DFT results

formula & symmetry & case & method & remark & result & experiment \\
\hline
Zr6FeSb2 & P-62m & Ti substituting for Zr (13-fold site), 8.33% Ti & HSE06 & doubtful: the cells may differ in a second way, such as a distortion that only some of them made, so their differences needn't come from the stated change & near-Fermi-level density of states (DOS, window half-width ≈ 0.4 eV) 0.591 states/eV per atom & - \\
CoBiAsO5 & P-1 & neutral Li interstitial, 32-atom cell & B1WC & - & calculated energy separation between the highest filled and lowest empty states 1.070 eV; total magnetization of the cell 11 Bohr magnetons; highest spin magnetic moment among all atomic sites 2.689 Bohr magnetons & - \\
CsTlCu2Cl4 & I222 & - & PBEsol & - & formation enthalpy -0.97 eV/atom & - \\
MgNiSi & P4/nmm & neutral magnesium self-interstitial (Mg(i)), 48-atom supercell & MS-B86bl & doubtful: a label or description may not fit the structure that was computed & near-Fermi-level density of states (DOS, window half-width ≈ 0.4 eV) 0.473 states/eV per atom & - \\
ordered IrSbTe0.25S0.75 & R3 & - & TASK & - & harmonic mean of the directional hole effective masses 0.434 m_0 & - \\
Sc3Rh(010) & Pnma & t_film = 4.2 Å & HSE06 & - & calculated bandgap 0.00 eV & bulk Sc3Rh (phase not stated): band gap 0 eV (a metal, no gap) \\
Pt8Pd & I4/mmm & - & PET-MAD-S 1.6 (machine-learned potential) & - & elastic stiffness coefficient c44 37.97 GPa; VRH Poisson's ratio 0.429; v_L (polycrystal) 3.547 km s⁻¹; v_t (polycrystal) 1.248 km s⁻¹; Θ_D (elastic) 169.9 K & - \\
tetragonal Fe2B & I4/mcm & - & r2SCAN & - & near-Fermi-level density of states (DOS, window half-width ≈ 0.4 eV) 0.460 states/eV per atom; spin polarization near E_F -44.67 %; highest spin magnetic moment among all atomic sites 2.491 Bohr magnetons & ordered moment 1.9 μB (tetragonal CuAl2-type, for Fe) \\
Mg4Zn3O7 & Imm2 & N substituting for O (site 4 of 7), 2.86% N & LC-ωPBE & doubtful & calculated max. energy gap near E_F 7.576 eV & - \\
LaNiCu2 & R3m & - & HSE06 & doubtful: it includes the strain energy of another functional's geometry & formation enthalpy -0.17 eV/atom & - \\
YIr2O6 & P-31m & (11-20) surface, 10.4 Å film & MS-B86bl & not the ground state; doubtful: the cells may differ in a second way, such as a distortion that only some of them made, so their differences needn't come from the stated change & net spin moment 0.10 μB/atom & - \\
V2MoS6 & C2/m & sheet, 1 layer & r2SCAN+D3(BJ) & - & work function Φ 5.77 eV & - \\
LiScSi2O6 clinopyroxene & C2/c & - & HSE06 & - & mean atomic volume 11.1 Å3/atom & volume 11.02 Å³/atom (diffraction) \\
AuAg2(100) & Immm & t_film = 8.5 Å & MS0 & doubtful & near-Fermi-level density of states (DOS, window half-width ≈ 0.2 eV) 0.293 states/eV per atom & - \\
NaAsS2 & C2/c & (001) surface, 11.0 Å film & HSE06 & - & calculated smallest valence-to-conduction band gap at the same k-point 1.956 eV & bulk NaAsS2 (P21/c): band gap 2.23 eV \\
cubic aluminum fluoride & - & neutral aluminum self-interstitial (Al(i)), aluminum-rich, 64 atoms/cell & TM & doubtful: it includes the strain energy of another functional's geometry & ΔE_f 6.74 eV & - \\
Hf2BN & Cmcm & neutral vacancy on the hafnium sublattice (V(Hf)) (7-fold site), 32-atom supercell & LDA & - & near-Fermi-level density of states (DOS, window half-width ≈ 0.4 eV) 0.294 states/eV per atom & - \\
Mg2CdO3 & Cc & neutral vacancy on the magnesium sublattice (V(Mg)) (site 2 of 2), 36-atom supercell & r2SCAN & - & total magnetization of the cell 2 Bohr magnetons; highest spin magnetic moment among all atomic sites 0.506 Bohr magnetons & - \\
Pb2CdSe2Te & Immm & - & HSE06 & - & calculated max. energy gap near E_F 0.224 eV; calculated energy separation between the highest filled and lowest empty states 0.224 eV & - \\
Ba4LaSn3O12 & Im-3m & neutral Ar interstitial, 40-atom cell & LDA & - & near-Fermi-level density of states (DOS, window half-width ≈ 0.4 eV) 0.547 states/eV per atom & - \\
Ga2Al4P3As3 & Cm & - & r2SCAN & - & a-axis lattice constant 20.46 Å; b-axis lattice constant 3.942 Å; lattice constant c 6.826 Å & - \\
Au9AgIn2 & P4/mmm & neutral silver self-interstitial (Ag(i)), 24-atom supercell & SG4 & doubtful & near-Fermi-level density of states (DOS, window half-width ≈ 0.4 eV) 0.305 states/eV per atom & - \\
Sc4Pd2Ag(0001) & R-3m & t_film = 14.8 Å & r2SCAN & - & mean nearest-neighbour (NN) spacing 2.798 Å; z_max − z_min of the slab's atomic positions 13.18 Å; minimum atomic pair distance r_min 2.769 Å & - \\
ScAgF4 & P21/c & - & r2SCAN+D3(BJ) & - & calculated bandgap 2.74 eV & - \\
Cs4H3Br & Pmmm & neutral vacancy on the cesium sublattice (V(Cs)) (site 1 of 3), 32-atom supercell & r2SCAN & - & total magnetization of the cell 1 Bohr magnetons; highest spin magnetic moment among all atomic sites 0.151 Bohr magnetons & - \\
ordered Ga0.4Al0.6P(100) & C2 & t_film = 12.9 Å & PBEsol+D3(BJ) & doubtful: it includes the strain energy of another functional's geometry & surface formation energy 1.87 J m⁻² & - \\
MoNiSi(010) & Pnma & t_film = 9.0 Å & HSE06 & - & work function Φ 4.68 eV & - \\
LaSbO4 (lanthanum orthoantimonate) & C2/c & (001)-oriented surface, t_film = 6.1 Å & HSE06 & - & calculated bandgap 3.76 eV & - \\
Ti3Au4(100) & I4/mmm & t_film = 8.4 Å & PET-OMat-S (machine-learned potential) & - & surface formation energy 1.75 J m⁻² & - \\
ordered In0.125Ga0.625Al0.25As & C2 & - & PET-OMat-S (machine-learned potential) & - & bulk modulus B 59 GPa & - \\
wolframite-type magnesium molybdate & P2/c & sodium on the molybdenum site (Na(Mo)), 1 of 4 replaced & RS-DDH & - & calculated max. energy gap near E_F 3.222 eV; calculated energy separation between the highest filled and lowest empty states 3.222 eV; total magnetization of the cell 5 Bohr magnetons; highest spin magnetic moment among all atomic sites 0.868 Bohr magnetons & MgMoO4 (C2/m): optical gap 4.97 eV (the energy at which the edge's Urbach tails converge, from 100 to 500 K, by optical absorption, on a single crystal) \\
MgSc2In & P4/mmm & zinc on the indium site (Zn(In)), 1 of 8 replaced & HSE06 & - & near-Fermi-level density of states (DOS, window half-width ≈ 0.4 eV) 0.553 states/eV per atom & - \\